DFT results

intermetallic LaZn₄In in #65
functional: hybrid DFT (HSE06)
mean atomic volume: 19.9 Å³/atom

ordered Cd₀.₇₅Hg₀.₂₅S₀.₅Te₀.₅ in #156
functional: AM05
mean atomic volume: 29.8 Å³/atom

MgNi2Si2 in I4/mmm
functional: PET-OMat-S (machine-learned potential)
mean atomic volume: 14.2 Å³/atom

ordered In₀.₄Ga₀.₂Al₀.₄N in #119
functional: DFT (r2SCAN)
mean atomic volume: 12.5 Å³/atom

Ca₃BeN₂O in #123
functional: DFT (r2SCAN)
mean atomic volume: 14.2 Å³/atom

ordered CaAuAs₀.₅P₀.₅ in #8
functional: hybrid DFT (HSE06)
mean atomic volume: 22.0 Å³/atom

MgBe2ZnSe3S in Cm
functional: DFT (r2SCAN)
mean atomic volume: 19.9 Å³/atom

HfSn2PtS8 in C2/m
functional: PET-OMAD-S (machine-learned potential)
mean atomic volume: 22.0 Å³/atom

InB₃Sb₂As₂ in #160
functional: DFT (r2SCAN)
mean atomic volume: 19.3 Å³/atom

platinum palladium silicide (Pt₄Pd₃Si) in #139
functional: HSEsol
mean atomic volume: 14.2 Å³/atom

KCdP in P63/mmc
functional: DFT (PBEsol)
mean atomic volume: 27.0 Å³/atom

wurtzite AlSb in P63mc
functional: DFT (r2SCAN)
mean atomic volume: 29.6 Å³/atom
measured: AlSb (F-43m): volume = 28.86 Å³/atom (diffraction)

ordered Sn₀.₂₅Ge₀.₇₅S in #156
functional: DFT (LDA)
mean atomic volume: 21.8 Å³/atom

CsRb2MgBr5 in Immm, +1.5% biaxial strain in the (100) plane
functional: DFT (PBEsol)
mean atomic volume: 36.9 Å³/atom

ordered In₀.₄Ga₀.₆P₀.₈Sb₀.₂ in #160, +1.6% (0001) biaxial strain
functional: DFT (PBEsol)
mean atomic volume: 24.4 Å³/atom

scandium aluminum nitride (ScAl₂N₃) in #187, under uniaxial strain of -1.5% in the [11̄00] direction
functional: DFT (r2SCAN)
mean atomic volume: 11.0 Å³/atom